Calculated properties

| formula | space group | system | method | remark | result | observed |
|---|---|---|---|---|---|---|
| Ge3Si2C | P3m1 | ε_biax = +2.4% in the (11-20) plane | r2SCAN | - | lattice constant a 3.774 Å; lattice constant c 9.331 Å; density 4.203 g/cm³; mean distance to the nearest neighbour 2.176 Å; shortest distance from Ge to its first shell of neighbours 2.220 Å; longest distance from Ge to its first shell of neighbours 2.485 Å | - |
| Ti3VAl2C2 | P3m1 | - | PET-OMat-S (machine-learned potential) | - | shear modulus (Hill average) 109.2 GPa; Young's modulus (Hill average) 259.7 GPa; elastic constant C11 286.5 GPa; elastic constant C12 69.78 GPa; elastic constant C13 65.66 GPa; elastic constant C33 279.3 GPa | - |
| YSc2InN | P4/mmm | - | r2SCAN+D3(BJ)-ATM | - | density of states within about 0.4 eV of the Fermi level 0.468 states/eV per atom | - |
| WMoRuPt | Pmmm | on the lattice of NbMoRuPt | HSE12s+SOC | - | calculated band gap 0.00 eV | - |
| LiVF6 | C2/m | - | PBEsol | - | volume 13.5 Å³/atom | - |
| ordered BaScAgSe0.5S2.5 | Cm | - | MACE-MPA-0 (machine-learned potential) | - | lowest optical phonon at the zone centre (negative if imaginary) 16.84 cm⁻¹ | - |
| bixbyite indium oxide | Ia-3 | ε_biax = +3% in the (111) plane | TASK | - | calculated smallest direct gap 2.402 eV | unstrained In2O3 (cubic, Ia-3): band gap = 2.8 eV |
| TlAgSe | P4/nmm | - | PBEsol | - | energy of formation -0.21 eV/atom | TlAgSe (Pnma): formation enthalpy = -74.3 kJ/mol (298 K, EMF) |
| ZrO2 | P42/nmc | at 5 GPa | r2SCAN | - | bulk modulus 214 GPa | ZrO2 (phase not stated) at ambient pressure: bulk modulus = 212 GPa |
| Pd5InGe | P4/mmm | - | optB88-vdW | - | volume 16.5 Å³/atom | - |
| K3LuBrCl5 | P1 | on the lattice of Rb3LuBrCl5 | HSE06 | - | calculated band gap 5.91 eV | - |
| orthorhombic magnesium silicon nitride | Pna2_1 | - | HISS | - | calculated band gap 6.49 eV | band gap = 5.6 eV (X-ray emission and absorption) |
| NiIn2 | Fm-3m | ε_biax = +2% in the (001) plane | LDA (VWN) | - | density of states within about 0.2 eV of the Fermi level 0.459 states/eV per atom; mean Fermi velocity 9.376 10⁵ m/s | - |
| InCu | P6_3/mmc | - | r2SCAN | without LO-TO splitting | top optical phonon 246 cm-1 | - |
| PtPdAgSi | P4mm | - | PBEsol | - | energy of formation -0.43 eV/atom | - |
| Ta2TiVN4 | P4mm | - | r2SCAN | - | density 10.75 g/cm³; mean distance to the nearest neighbour 2.105 Å; lattice constant a 3.008 Å; lattice constant c 8.825 Å; mean distance from the Ti site to its 6 nearest neighbours 2.151 Å | - |
| ordered Ba1.5Ca0.5IrAgN | Fmmm | - | LAK | doubtful: it includes the strain energy of another functional's geometry | energy of formation -0.53 eV/atom | - |
| Pd9Al2Sn | P-3m1 | - | r2SCAN | - | density of states within about 0.4 eV of the Fermi level 0.637 states/eV per atom; highest zone-centre vibration of the computed cell 231.7 cm⁻¹ | - |
| rock salt strontium oxide | - | [110] axis strained uniaxially by -0.5% | PBEsol | - | volume 16.8 Å³/atom | unstrained SrO (Fm-3m): volume = 17.01 Å³/atom (diffraction) |
| AgScMnCl6 | P312 | cell parameters taken from KScMnCl6 | revPBE0 | - | net moment 0.56 μB/atom | - |
| TiMo3Se2Te6 | P3m1 | +1% uniaxial strain along [1-100] | rVV10 | - | calculated band gap 0.00 eV | - |
| Hf2PdCu3 | P4mm | - | PBEsol | - | resistivity times mean free path, ρλ (along c) 78.25 10⁻¹⁶ Ω m² | - |
| potassium silicide | P3m1 | - | r2SCAN+D4 | - | density of states within about 0.2 eV of the Fermi level 0.309 states/eV per atom; mean Fermi velocity 3.475 10⁵ m/s | - |
| HfMo2N | Cmmm | - | MS2 | - | calculated band gap 0.00 eV | - |
| PtRhCu10 | C2/m | - | SevenNet-l3i5 (machine-learned potential) | - | shear modulus (Hill average) 45.01 GPa; Young's modulus (Hill average) 123.7 GPa; highest zone-centre vibration of the computed cell 250.6 cm⁻¹; energy of mixing from RhCu5 and PtCu5 in the Cmmm structure 1.345 meV/atom; Poisson's ratio (Hill average) 0.374; longitudinal speed of sound in a polycrystal 4.641 km/s | - |
| CrIr3 | Pm-3m | - | PBEsol | - | density of states within about 0.4 eV of the Fermi level 0.751 states/eV per atom; spin polarisation near the Fermi level 36.23 %; largest spin moment on one atom 1.575 μB | - |
| ordered In0.5Ga0.5N | R3m | under 16 GPa pressure | GFN1-xTB (tight binding) | - | volume 13.0 Å³/atom | - |
| InAlO3 | C2/m | - | MACE-MPA-0+D3(BJ) (machine-learned potential) | without LO-TO splitting | top optical phonon 734 cm-1 | - |
| TiRuAl5 | P4/mmm | - | HSE06 | - | energy of formation -0.54 eV/atom | - |
| MoAu2 | Fd-3m | - | WC | - | volume 17.5 Å³/atom | - |
| Ta2NiAl3 | P63/mmc | - | vdW-DF-cx | - | density of states within about 0.4 eV of the Fermi level 0.456 states/eV per atom | - |
| MnP-type tungsten phosphide | Pnma | ε_biax = +1% in the (010) plane | PBEsol | without LO-TO splitting | top optical phonon 415 cm-1 | - |